Simulation summary

We ran DFT-LDA on AuInN2 (R-3m) and found that its density of states within about 0.2 eV of the Fermi energy is 0.564 states/eV per atom and its mean magnitude of the group velocity on the Fermi surface is 5.163 10⁵ m/s.

When RuBiO3 (R3c) (+1.5% equibiaxial strain in (0001)) is calculated with MACE-MPA-0 (machine-learned potential), the average volume per atom is 12.9 Å3/atom.

We ran GGA-PBE on Zn3Ge2 (P4/mbm) and found that its density of states within about 0.2 eV of the Fermi energy is 0.365 states/eV per atom.

We ran vdW-DF-cx on MoPtSe3Te (P3m1) and found that its calculated band-gap energy is 0.00 eV.

When Cu4CsSe3 (P4/mmm) is calculated with revPBE, the formation energy from the elements is -0.34 eV atom⁻¹.

We ran rev-vdW-DF2 on TeMo3O12 (Pm) and found that its formation energy from the elements is -1.71 eV atom⁻¹.

We ran r²SCAN on zinc-blende Si0.5Ge0.5 and found that its calculated minimum direct energy gap is 2.206 eV.

When scandium aluminate (ScAlO3) (C2/m) (uniaxially strained by -3% along [010]) is calculated with GGA-PBE, the a is 11.12 angstrom, the lattice parameter b is 2.932 angstrom, the c-axis length is 6.644 angstrom, the volumetric mass density is 3.805 g/cm^3, the mean nearest-neighbour distance is 1.916 angstrom and the shortest O nearest-neighbour distance is 1.816 angstrom. When unstrained ScAlO3 (perovskite, Pnma) is measured, the density is 4.28 g/cm³.

We ran PBE+D3(BJ) on InCuI4 (R-3m) (-3% equibiaxial strain in (0001)) and found that its average volume per atom is 30.5 Å3/atom.

When demicheleite-(Br) (bismuth sulfobromide) (Pnma) (uniaxially strained by +0.75% along [010]) is calculated with PBE+D3(BJ), the average volume per atom is 26.9 Å3/atom. Experiment gives unstrained BiSBr (Pnma) a volume of 26.00 Å³/atom (diffraction).

We ran r²SCAN on SiC (P63/mmc) and found that its density of states within about 0.2 eV of the Fermi energy is 0.076 states/eV per atom and its ΔE relative to the WZ phase is 856.7 meV atom⁻¹.

We ran GGA-PBE on zirconium germanate (ZrGeO4) (P-4m2) (pressurized to 3 GPa) and found that its electron effective mass m* is 0.27 m_0.